1T-platinum diselenide | DFT-LDA | mean atomic volume: 19.2 A^3/atom; vs experimental value: volume 20.18 Å³/atom (diffraction)
hexagonal B6N5Sb (space group P-62m, #189) | GFN1-xTB (tight binding) | mean atomic volume: 10.2 A^3/atom
rhombohedral ordered AlSe0.5S0.5 (space group R3m, #160), ordering with R3m symmetry, 0% of pairs unlike | PET-OMAD-S+D3(BJ) (machine-learned potential) | mean atomic volume: 21.8 A^3/atom
tetragonal ordered PtNiGe0.5Si1.5 (space group P4mm, #99), (001)-plane biaxial strain: -2% | PET-OMat-S (machine-learned potential) | mean atomic volume: 13.5 A^3/atom
cubic Ni4Co2W6B (space group Fd-3m, #227) | GGA-PBE | mean atomic volume: 12.6 A^3/atom
orthorhombic TaVGe4 (space group Pmc2_1, #26) | GGA-PBEsol | mean atomic volume: 15.8 A^3/atom
Hf3CN2 (space group P-3m1) | PET-OMAD-S (machine-learned potential) | mean atomic volume: 11.7 A^3/atom
trigonal AlGaInP3 (space group P3m1, #156) | GGA-PBEsol | mean atomic volume: 21.9 A^3/atom
rhombohedral WNb (space group R-3m, #166) | r²SCAN | mean atomic volume: 17.3 A^3/atom
Ni3Au3Sn2 (space group R-3m), -1.5% biaxial strain in the (11-20) plane | PET-OMat-S (machine-learned potential) | mean atomic volume: 16.5 A^3/atom
rhombohedral Fe3RuC4 (space group R3, #146) | PET-OMAD-S (machine-learned potential) | mean atomic volume: 8.5 A^3/atom
orthorhombic V3GeN (space group Cmcm, #63), at a pressure of 10 GPa | GGA-PBEsol | mean atomic volume: 11.0 A^3/atom
Au2Cu2In3Sn (space group Pmm2), +2% biaxial strain in the (010) plane | GGA-PBE | mean atomic volume: 20.6 A^3/atom
monoclinic TiLi4CO6 (space group C2, #5), (001)-plane biaxial strain: -1% | MACE-MPA-0 (machine-learned potential) | mean atomic volume: 10.4 A^3/atom
tetragonal Al3Co (space group P4/mmm, #123) | GGA-PBEsol | mean atomic volume: 13.4 A^3/atom
TaNb3N4 (space group P3m1) | PET-OMAD-S (machine-learned potential) | mean atomic volume: 10.6 A^3/atom
fcc Ir (space group Fm-3m), at 15 GPa | MEAM (force field) | mean atomic volume: 13.6 A^3/atom; vs experimental value: Ir (Fm-3m) at ambient pressure: volume 14.15 Å³/atom (diffraction)
monoclinic ordered HfGe0.5Si1.5 (space group C2, #5) | GGA-PBEsol | mean atomic volume: 16.1 A^3/atom
Cd3Se3O10 (space group P21), -4.5% biaxial strain in the (010) plane | GGA-PBEsol | mean atomic volume: 13.6 A^3/atom; vs experimental value: unstrained Cd3Se3O10 (P21): volume 14.24 Å³/atom (293 K, diffraction)
TaMoO4 (space group P21/c) | MACE-MPA-0 (machine-learned potential) (remark: doubtful: it relaxed to a cell whose proportions differ from the given one's by over 8%) | mean atomic volume: 12.5 A^3/atom
monoclinic PbMgGe2N4 (space group Cm, #8) | PBE+D3 | mean atomic volume: 14.4 A^3/atom
hexagonal ordered ScIn0.5Ga0.5O3 (space group P-6m2, #187) | SevenNet-0 (machine-learned potential) | mean atomic volume: 12.4 A^3/atom
orthorhombic ordered Na0.5Li0.5MgF3 (space group Amm2, #38), at a pressure of 2.5 GPa | PET-OMat-S+D3(BJ) (machine-learned potential) | mean atomic volume: 10.2 A^3/atom
orthorhombic AlCrBa2O5 (space group Imma, #74) | PBE+U | mean atomic volume: 14.4 A^3/atom